Computed values

* W<sub>5</sub>Mo (P4/mmm, tetragonal), (1 0 1) face, 12.0 Å thin film: DFT (PBEsol) work function 4.16 eV
* NbWMo<sub>6</sub> (P4/mmm, tetragonal), neutral Nb antisite on the W site, vs. pure elements, 32 atoms/cell: HSE06 hybrid DFT (remark: doubtful: it includes the strain energy of another functional's geometry) defect formation energy -0.40 eV
* monoclinic YNbO<sub>4</sub>, substitutional Lu on the Y site, 1 of 4 replaced: r2SCANh calculated widest gap near the Fermi level 4.965 eV, calculated gap between filled and empty levels 4.965 eV [measured: undoped YNbO4 (C2/c): band gap 4.4 eV (transmittance)]
* Cs<sub>2</sub>AuAs (Cmcm, orthorhombic), neutral Cs vacancy, vs. pure elements, 32 atoms/cell: DFT (PBEsol) defect formation energy 1.09 eV
* Na<sub>2</sub>SrO<sub>2</sub> (P-3m1, trigonal), (11-20) face, 7.5 Å thin film: HSE06 hybrid DFT surface energy 0.85 J/m²
* Ca2Zn4GeSi3 (P-4m2): r2SCAN meta-GGA density of states within about 0.4 eV of the Fermi level 0.174 states/eV per atom
* InMnI<sub>3</sub> (C2/m, monoclinic), (0 0 1) face, 10.6 Å thin film: BEEF-vdW (remark: not the ground state) ionization potential 5.85 eV
* CaMg2InO (P4/mmm): r2SCAN meta-GGA density of states within about 0.4 eV of the Fermi level 0.279 states/eV per atom
* AuSn (Pnma, orthorhombic), (0 0 1) face, 8.3 Å thin film: r2SCAN meta-GGA work function 4.50 eV
* TaPd<sub>14</sub>Cu (P4/mmm, tetragonal), neutral Cu antisite on the Pd site (site 5 of 5), simulation box of 32 atoms: r2SCAN meta-GGA mean outward shift of the defect site's first shell of neighbours -0.034 Å, largest shift of a host atom 0.121 Å
* Si<sub>3</sub>C<sub>4</sub> (Imm2, orthorhombic), substitutional N on the C site (site 6 of 8), with 12.5% nitrogen: HSE06 hybrid DFT density of states within about 0.4 eV of the Fermi level 0.038 states/eV per atom
* BaRh<sub>2</sub>GeP, (100)-oriented film, t ≈ 8 Å, outermost Rh atoms replaced with Ru: GAM calculated band gap 0.00 eV